Calculated properties

Within PBEsol, CdCl2-type CoCl2 (space group R-3m) is found to have a maximum atom-resolved spin moment of 2.514 μ_B. As measured, it has an ordered moment of 3.1 μB (rhombohedral, for Co, neutron diffraction).
Within PBEsol, the (100) surface of RhPd3 (space group I4/mmm) (3.9 Å film) is found to have a maximum atom-resolved spin moment of 0.000 μ_B.
Within LDA, RbCrC₂O₆ (space group R3̄) is found to have a maximum atom-resolved spin moment of 2.994 μ_B.
Rb2CuF5 (space group P4/mmm) was studied in PBEsol, where its maximum atom-resolved spin moment equals 0.929 μ_B.
Within LDA, Ag2FeSiS4 (space group Pc) is found to have a maximum atom-resolved spin moment of 3.209 μ_B.
A (112̄0) slab of MnHgTe₂ (space group R3̄m) (7.6 Å film) was studied in HSEsol, where its maximum atom-resolved spin moment equals 4.207 μ_B.
MgNi4O8 (space group R-3m) was studied in WC (remark: not the ground state), where its maximum atom-resolved spin moment equals 1.544 μ_B.
Within rMS-RPBEl, Ba₃Fe₂SnO₉ (space group P3̄m1) is found to have a maximum atom-resolved spin moment of 3.377 μ_B.
Hf3VN4 (space group Pm-3m) was studied in PBEsol+SOC (remark: not the ground state; doubtful: the run may have ended in a false, metastable or unconverged electronic or spin state), where its maximum atom-resolved spin moment equals 0.004 μ_B.
A (101̄0) slab of Rb₂PuCl₆ (space group P3̄m1) (12.5 Å film) was studied in HSE06, where its maximum atom-resolved spin moment equals 3.898 μ_B.
Within optB88-vdW+U, Ba₅Cr₅O₁₄ (space group P3̄m1) (remark: not the ground state) is found to have a maximum atom-resolved spin moment of 2.804 μ_B. In the lab, it shows an ordered moment of 0.9 μB (5-layer polytype, for Cr, 5 K, neutron powder diffraction).
TiBr2I (space group Cmcm) was studied in HSE06, where its maximum atom-resolved spin moment equals 0.219 μ_B.
MnBr₂ (space group P6₃mc) was studied in EV93, where its maximum atom-resolved spin moment equals 4.466 μ_B. Measurements on MnBr2 (CdI2 type, P-3m1) find an ordered moment of 5 μB (for Mn).
Within optB88-vdW, a Se-on-I substitution (Se_{I}) (site 1 of 2) in S₄O₁₅I₂ (space group P1) (25% Se) (remark: doubtful: differences from other cells or methods may come from unequal k-meshes, smearings or other settings) is found to have a maximum atom-resolved spin moment of 0.487 μ_B.
Re substituting for Cu in CuBS2 (space group I-42d) (10% Re) was studied in PBEsol (remark: doubtful: differences from other cells or methods may come from unequal k-meshes, smearings or other settings), where its maximum atom-resolved spin moment equals 0.754 μ_B.
A neutral Sb vacancy in zinc-blende InSb (space group F-43m) (32-atom cell) was studied in B3LYP, where its maximum atom-resolved spin moment equals 0.026 μ_B.